Calculated properties

strontium hafnium nickel arsenide SrHfNiAs2 [No. 119]; HSE06; volume per atom 22 Å3/atom
titanium vanadium silicide Ti2VSi2 [No. 127], under uniaxial strain of +0.5% in the [110] direction; PBEsol; volume per atom 14 Å3/atom
Ta-Ir compound TaIr [No. 123], under uniaxial strain of +1.5% in the [100] direction; LDA; volume per atom 15 Å3/atom; vs measured: unstrained TaIr (Pmma): volume 15.47 Å³/atom (diffraction)
Al6Si5 [R-3c]; HSE06; volume per atom 19 Å3/atom
Y2Zr2PbSb [Imma]; PET-MAD-S 1.6 (machine-learned potential); volume per atom 26 Å3/atom
ordered Mg0.2Hg0.8Se0.2Te0.8 [No. 44], at a pressure of 2 GPa; r2SCAN; volume per atom 32 Å3/atom
CdMg4S2Te3 [Cm]; PET-OMAD-S+D3(BJ) (machine-learned potential); volume per atom 28 Å3/atom
GaH12NSi3 [No. 160]; rVV10; volume per atom 12 Å3/atom
ordered GaP0.25As0.5Sb0.25 [No. 115]; GFN1-xTB (tight binding); volume per atom 25 Å3/atom
BiTaO4 [C2/c]; r2SCAN; volume per atom 13 Å3/atom; vs measured: BiTaO4 (Pnna): volume 13.72 Å³/atom (diffraction)
fluorite-type cobalt disilicide [No. 225]; r2SCAN+rVV10; volume per atom 12 Å3/atom; vs measured: volume 12.87 Å³/atom (diffraction)
ordered Sn0.25Ge0.75 [No. 160], (0001) biaxial strain, ε = +1.5%; r2SCAN; volume per atom 26 Å3/atom